{"formula": "Mn3Co2IrGe6", "sg": "Cmmm, no. 65", "xc": "DFT-PBEsol", "mean atomic volume [Å³/atom]": 15}
{"formula": "Rb2GeS3", "sg": "C2/m, no. 12", "case": "point defect Br(S) (site 1 of 3), dopant: Br, 5.56%", "xc": "DFT-PBE", "calculated width of the largest electronic gap close to EF [eV]": 1.231, "calculated HOMO-LUMO gap [eV]": 0.347}
{"formula": "Hf2CN", "sg": "R-3m, no. 166", "case": "point defect Zr(Hf) (next to 6 C), 6.25% zirconium-substituted, -0.5% equibiaxial strain in (0001) ∥ cubic {111}", "xc": "DFT-PBEsol", "length of lattice vector a [Å]": 3.206, "lattice parameter c [Å]": 31.64, "mean dopant-site bond length (CN = 6) [Å]": 2.310, "volume change per atom [%]": 0.159}
{"formula": "BaCa(1 1 0) surface", "sg": "Pm-3m, no. 221", "case": "9.8 Å thick film", "xc": "PET-OMat-S (machine-learned potential)", "surface energy σ [J/m²]": 0.2}
{"formula": "HfO2", "sg": "Pbca", "case": "(001) surface, 10.1 Å film", "xc": "HSE06@PBE", "ionization potential [eV]": 8.4}
{"formula": "ScAl3O6", "sg": "Cm, no. 8", "xc": "DFT-PBEsol", "average distance between Al and its 4 nearest neighbours [Å]": 1.881}
{"formula": "CoNiCuAl3", "sg": "C2, no. 5", "case": "point defect Ge(Ni), 1-in-4 replacement", "xc": "DFT-PBEsol", "length of lattice vector a [Å]": 4.102, "unit-cell parameter b [Å]": 12.32, "lattice parameter c [Å]": 2.910, "mean dopant-site bond length (CN = 8) [Å]": 2.632, "volume change per atom [%]": 2.747}
{"formula": "Janus SnSSe", "case": "two-dimensional crystal, 2 ML", "xc": "PET-OMat-S+D3(BJ) (machine-learned potential)", "cleaving energy [J/m²]": 0.4}
{"formula": "TaMoN2(10-10) surface", "sg": "P-3m1, no. 164", "case": "9.9 Å thick film", "xc": "rev-vdW-DF2", "work function [eV]": 4.5}
{"formula": "orthorhombic Ti3Sn(0 0 1) surface", "case": "4.7 Å thick film", "xc": "DFT-PBE", "surface energy σ [J/m²]": 1.5}
{"formula": "InTe", "sg": "Fm-3m", "xc": "DFT-PBE", "length of lattice vector a [Å]": 6.275, "D_calc [g/cm^3]": 6.516, "mean distance to the closest neighbouring atom [Å]": 3.138, "minimum interatomic distance [Å]": 3.138, "expt.": "a = 6.18 Å (cubic rocksalt, 300 K, powder X-ray diffraction); InTe (I4/mcm): density = 6.29 g/cm³ (298 K)"}
{"formula": "NbMo2(1 0 0) surface", "sg": "Fmmm, no. 69", "case": "8.0 Å thick film", "xc": "DFT-PBE", "surface energy σ [J/m²]": 3.1}
{"formula": "MgZn4O5", "sg": "C2/m, no. 12", "xc": "r²SCAN+D4", "calculated lowest direct bandgap [eV]": 2.462, "expt.": "Zn0.8Mg0.2O (alloy, Fm-3m): smallest direct gap = 4.73 eV (film, abstract says band gap)"}
{"formula": "TaNbP4", "sg": "Cm", "xc": "DFT-PBE", "remark": "doubtful", "GH [GPa]": 111.6, "VRH-averaged elastic modulus E [GPa]": 271.2, "Poisson's ratio (Voigt–Reuss–Hill average)": 0.215, "polycrystalline longitudinal elastic wave velocity vl [km/s]": 6.702, "speed of sound (shear waves, polycrystal) [km/s]": 4.038, "elastic Debye temperature θD [K]": 526.7}
{"formula": "Sr2PdO3", "sg": "Immm", "case": "(010) surface, 6.0 Å film", "xc": "DFT-HSE06", "electron affinity [eV]": 3.5}
{"formula": "LaY3Ta2Nb2O16", "sg": "C2, no. 5", "xc": "DFT-r2SCAN", "mean atomic volume [Å³/atom]": 13}